Simulation summary

Compound  Symmetry  System  lab value  Functional  Remark  Result
WMo2C3  P-6m2, no. 187  -  -  DFT-r2SCAN  -  density of states within about 0.2 eV of the Fermi level 0.180 states/eV per atom; shear modulus (Hill average) 267.0 GPa; Young's modulus (Hill average) 647.9 GPa; elastic constant C11 674.0 GPa; elastic constant C12 228.2 GPa; elastic constant C13 169.1 GPa
magnesium antimonide  P-3m1, no. 164  under biaxial strain of -1.5% in the (0001) plane  -  DFT-r2SCAN  -  energy relative to the unstrained cell 4.285 meV/atom; mean in-plane stress, positive in tension -1.784 GPa
nickel beryllide  Pm-3m, no. 221  -  -  LDA+SOC  -  density of states within about 0.2 eV of the Fermi level 0.468 states/eV per atom; mean Fermi velocity 4.256 10⁵ m/s
HfZr2TiO8  Cm, no. 8  -  -  SCAN  -  hole mass (harmonic mean over directions) 3.416 m_e
InGaPAs  Pmm2  -  -  MACE-MPA-0+D3(BJ) (machine-learned potential)  without LO-TO splitting  highest zone-center phonon 322 cm⁻¹
W2S3Se  P-3m1, no. 164  -  -  PBE+D3(BJ)  -  energy relative to the P3m1 order 0.909 meV/atom
K2TeOF4  Cmcm, no. 63  -  -  DFT-PBEsol  -  formation energy -2.32 eV per atom
tin  Fm-3m, no. 225  -  Sn (I41/amd): volume = 27.05 Å³/atom (diffraction)  GFN1-xTB (tight binding)  -  volume 20.1 Å³ per atom